Simulation summary

Cu₃Ti₂ (P4/nmm, no. 129)
functional: r2SCAN
volume: 14 Å³ per atom
measured: volume = 13.67 Å³/atom (diffraction)

Mo₃P₂ (P4/mbm, no. 127)
functional: PET-OMat-S (machine-learned potential)
volume: 14 Å³ per atom

Co₂GaGe (Fm3̄m, no. 225), +1.5% uniaxial strain parallel to [111]
functional: SCAN
magnetic moment: 0.4 μB per atom

Fe2MnB2 (P4/mbm)
functional: SevenNet-0 (machine-learned potential)
remark: doubtful: it relaxed to a cell whose proportions differ from the given one's by over 8%
bulk modulus: 241 GPa

Bi₂Pb₇ (P3̄1m, no. 162)
functional: PET-MAD-S 1.6 (machine-learned potential)
formation energy: 0.1 eV per atom

CuS₂Tl (P4̄m2, no. 115)
functional: r2SCAN
formation energy: -0.3 eV per atom
measured: CuS2Tl (I-42d): formation enthalpy = -98.61 kJ/mol, or -0.2555 eV/atom (298 K, EMF with liquid electrolyte)

HgPb₃Te₄ (P4̄3m, no. 215)
functional: r2SCAN
volume: 45 Å³ per atom

MgPbSSe (P6̄m2, no. 187), ε_biax = +0.8% in the (0001) plane
functional: HSE06@PBE
calculated smallest direct gap: 1.394 eV